First-principles data

Task: estimate the GW (G0W0 from PBE) result for TiSiO4 (titanium orthosilicate) in Cmmm.
Answer: calculated band gap 2.79 eV

In the lab, MoS1.5Se0.5 (alloy, P63/mmc) shows an optical gap of 1.79 eV (1 layer, photoluminescence).
Q: What does HSE06@PBE give for ordered MoS1.5Se0.5 in P-3m1?
A: The calculated band gap is 1.01 eV.

Task: estimate the HSE06@PBE result for Ga3P2As in P3m1 ([0001] axis strained uniaxially by +0.75%).
Answer: calculated band gap 1.99 eV

Measurements on In0.5Ga0.5N (alloy, wurtzite, P63mc) find a band gap of 1.75 eV (film, 295 K, optical absorption).
Q: What does HSE06@PBE give for ordered In0.5Ga0.5N in P3m1?
A: The calculated band gap is 1.06 eV.

Q: What does PBE+D3(BJ) give for Ti3MoS7Se in P3m1 ([11-20] axis strained uniaxially by +1.2%)?
A: The calculated band gap is 0.00 eV.

As measured, Mg2Sn (antifluorite, Fm-3m) at ambient pressure has a band gap of 0.36 eV (0 K).
Task: estimate the GW (G0W0 from PBE) result for antifluorite dimagnesium stannide (under 6 GPa pressure).
Answer: calculated band gap 0.35 eV

Task: estimate the PBE0@PBE result for InAlO3 (indium aluminum oxide) in R3c (biaxially strained by +3% in the (0001) plane).
Answer: calculated band gap 4.14 eV

As measured, Cs2TeCl6 (Fm-3m) at ambient pressure has an optical gap of 3.15 eV (powder, 300 K, UV-vis absorption).
Q: What does GW (G0W0 from PBE) give for vacancy-ordered double perovskite cesium hexachlorotellurate(IV) (under 1 GPa pressure)?
A: The calculated band gap is 3.97 eV.

Q: What does DFT (r2SCAN) give for CoPtNi2Si4 (cobalt platinum nickel silicide) in Pm (biaxially strained by +1% in the (001) plane)?
A: The calculated band gap is 0.00 eV.

Q: What does HSE06+D3(BJ)-ATM give for AgVO3 (silver vanadium trioxide) in C2/c?
A: The calculated band gap is 3.22 eV.

Measurements on unstrained Cs2LiVO4 (orthorhombic Cmc21) find a band gap of 3.7 eV (powder, UV-vis-NIR diffuse reflectance).
Task: estimate the PBE+U result for Cs2LiVO4 in Cmc21 (-2% biaxial strain in the (001) plane).
Answer: calculated band gap 4.22 eV

Q: What does revTPSS give for Sc2FeAlO6 (scandium iron aluminum oxide) in P4/mmm (under 12 GPa pressure)?
A: The calculated band gap is 0.00 eV.